Simulation summary

1. hafnium tin oxide Hf3SnO8 (P2/m, monoclinic): DFT-PBEsol calculated band gap 3.1 eV
2. NbNO (I4_1md, tetragonal), under 4 GPa: GW (G0W0 from PBEsol) calculated band gap 1.9 eV [lab value: NbNO (P21/c): band gap 2.1 eV (film)]
3. niobium silicide NbSi (Cmmm, orthorhombic), in the ZrSi lattice: DFT-PBE calculated band gap 0.0 eV
4. lanthanum lutetium oxide LaLuO3 (P3m1, trigonal), (0001) in-plane biaxial strain of -1.2%: DFT-PBE calculated band gap 4.2 eV [lab value: unstrained LaLuO3 (perovskite, Pnma): optical gap 5.6 eV]
5. Li3V3NbO8 (R-3m): DFT-PBE (remark: not the ground state) calculated band gap 0.0 eV
6. zirconium aluminum carbide Zr3Al3C5 (P6_3/mmc, hexagonal), (10-10) in-plane biaxial strain of -1.5%: DFT-r2SCAN calculated band gap 0.0 eV [lab value: unstrained Zr3Al3C5 (P63/mmc): band gap 0 eV (metallic, no gap)]
7. CdZnSe2 (P3m1): DFT-HSE06 calculated band gap 1.3 eV [lab value: CdZnSe2 (alloy, F-43m): band gap 2.1 eV (experimental value quoted from Adachi's 2009 compilation)]
8. Ga3PAsSb (Imm2, orthorhombic): GW (G0W0 from PBE) calculated band gap 1.0 eV
9. Rh-Cu-Al compound RhCuAl2 (P4/mmm, tetragonal), (001) in-plane biaxial strain of -2%: DFT-PBEsol calculated band gap 0.0 eV
10. InGa6As7 (R3m), -1.6% biaxial strain in the (11-20) plane: DFT-PBEsol (remark: doubtful: the gap is so narrow that the bands may be crossed or inverted) calculated band gap 0.1 eV
11. scandium copper gallium oxide ScCu2GaO4 (P-3m1, trigonal), +3% biaxial strain parallel to (0001), zero out-of-plane strain: DFT-HSE06 calculated band gap 2.0 eV
12. ordered Sn0.25Si0.75O2 (Cmmm, orthorhombic), Cmmm-type ordering: DFT-HSE06 calculated band gap 5.4 eV
13. R-phase BiFeO3: DFT-r2SCAN (remark: not the ground state) calculated band gap 0.8 eV
14. MgTaNbO6 (P-421m), -3% biaxial strain in the (100) plane: DFT-r2SCAN calculated band gap 3.0 eV
15. SiO2 (P6_322, hexagonal), (0001) in-plane biaxial strain of +1.2%: HSE06@PBE calculated band gap 7.2 eV [lab value: unstrained SiO2 (quartz, P3121): band gap 9.0 eV (approximate)]
16. indium nitride InN: PBE0+D3(BJ)+SOC calculated band gap 1.3 eV [lab value: band gap 0.67 eV]
17. BaGeO3 (P6_3mc, hexagonal): DFT (LDA) calculated band gap 3.5 eV
18. ordered Ge0.25Si0.75O2 (Immm, orthorhombic), under 2 GPa: optB88-vdW calculated band gap 4.1 eV
19. Al2AsN (Cm, monoclinic), (010) in-plane biaxial strain of -1%: DFT-PBEsol calculated band gap 0.0 eV
20. indium gallium aluminum antimonide InGaAlSb3 (Imm2, orthorhombic), +1.5% shear deformation between [010] and [100]: HSE06@PBE calculated band gap 0.8 eV
21. Mn-Fe-Ni compound MnFeNi6 (P4/mmm, tetragonal), (001) in-plane biaxial strain of -0.5%: SCAN calculated band gap 0.0 eV
22. GaBP2 (P3m1, trigonal), (0001) in-plane biaxial strain of +1.6%: DFT (LDA) calculated band gap 0.4 eV
23. niobium vanadium selenide Nb4VSe8 (P6_3/mmc, hexagonal): DFT (LDA) calculated band gap 0.0 eV
24. cesium scandium molybdenum oxide CsScMo2O8 (P-3m1, trigonal), uniaxial [1-100] strain of -0.5%: HSEsol calculated band gap 5.1 eV